Computed values

1. Mo3Se3S (space group R-3): r²SCAN+rVV10 formation energy -0.63 eV/atom
2. LiCa2FeN2 (space group P42/mnm): r²SCAN mass density 3.01 g/cm^3, energy relative to competing phases 1 meV per atom, atomization energy per atom 4.09 eV/atom
3. RaBaPo2 (space group P-3m1): HSE06 computed bandgap energy 2.18 eV
4. CsNa2BO3 (space group Pmmn): r²SCAN V/N 14.4 Å3/atom; vs expt.: volume 14.52 Å³/atom (diffraction)
5. As2OI4 (space group P-1): r²SCAN+D4 V/N 36.5 Å3/atom
6. Co6BeP4 (space group P-6m2): r²SCAN V/N 11.1 Å3/atom
7. Ta4OsSi (space group P4/mcc), spin-restricted: GGA-PBE computed bandgap energy 0.00 eV
8. CeOF2 (space group P21/c), spin-restricted: r²SCAN elastic shear modulus 46.3 GPa, Young's modulus of elasticity 125 GPa
9. Li8PbO6 (space group R-3): GGA-PBE magnetic moment 0.00 Bohr magnetons per atom
10. LiAlF4 (space group Cmcm): DD-r²SCANH computed bandgap energy 13.97 eV
11. CaZrNi2Sb2 (space group P-4m2): GGA-PBE formation energy -0.73 eV/atom
12. K2CuAuCl6 (space group C2/m): HSEsol computed minimum vertical gap between the valence and conduction bands 1.52 eV, computed fundamental gap including spin–orbit effects 1.56 eV, mass density 3.35 g/cm^3, energy relative to competing phases 50 meV per atom
13. KCaF3 (space group Pnma): r²SCAN mass density 2.73 g/cm^3, energy relative to competing phases 1 meV per atom, atomization energy per atom 4.83 eV/atom; vs expt.: KCaF3 (Pnma): density 2.67 g/cm³ (single crystal, laser host, lightly Yb-doped)
14. Li2ZnGe (space group P63/mmc): r²SCAN magnetic moment 0.00 Bohr magnetons per atom
15. PaMn2P2 (space group Pnma): GGA-PBE formation energy -0.81 eV/atom
16. Co3Ga3Ge (space group R3m): r²SCAN magnetic moment 0.00 Bohr magnetons per atom
17. YMn4Ni8 (space group P6/mmm): r²SCAN formation energy -0.24 eV/atom
18. MnWO4 (space group C2): r²SCAN+U computed bandgap energy 1.97 eV
19. MnCr2TiS6 (space group R3): r²SCAN formation energy -1.14 eV/atom
20. Sn (space group Cmmm): r²SCAN magnetic moment 0.00 Bohr magnetons per atom
21. V5O6 (space group P-1): r²SCAN+U maximum local moment m_max 1.99 μB, magnetization 0.00 T, FM stabilisation energy against the most favourable competing order -195 meV per magnetic atom
22. Re2Ni2Os (space group Ama2): r²SCAN magnetic moment 0.00 Bohr magnetons per atom
23. NaCaV2Se4 (space group P2/m): r²SCAN+rVV10 formation energy -1.39 eV/atom
24. Au3ScCl6 (space group C2/m): HSE06 computed minimum vertical gap between the valence and conduction bands 2.97 eV
25. CdZnNI (space group Pnma): r²SCAN computed bandgap energy 1.86 eV
26. Sb2O3 (space group Pna21): GGA-PBE V/N 24.4 Å3/atom; vs expt.: Sb2O3 (Fd-3m): volume 17.34 Å³/atom (diffraction)
27. cubic RbMgF3: r²SCAN magnetic moment 0.00 Bohr magnetons per atom
28. Tl3TaS4 (space group P-43m): HSE06 computed minimum vertical gap between the valence and conduction bands 2.27 eV; vs expt.: Tl3TaS4 (I-43m): optical gap 2.6 eV (optical transmittance edge)
29. MgMo2O4 (space group Fd-3m): r²SCAN+U+rVV10 mass density 5.54 g/cm^3, energy relative to competing phases 6 meV per atom
30. PdRhO4 (space group Pmmm): GGA-PBEsol formation energy -0.64 eV/atom
31. Mg16ZrAl12 (space group I-43m): r²SCAN magnetic moment 0.00 Bohr magnetons per atom
32. Sr3Ga2P4 (space group C2/c): r²SCAN+rVV10 magnetic moment 0.00 Bohr magnetons per atom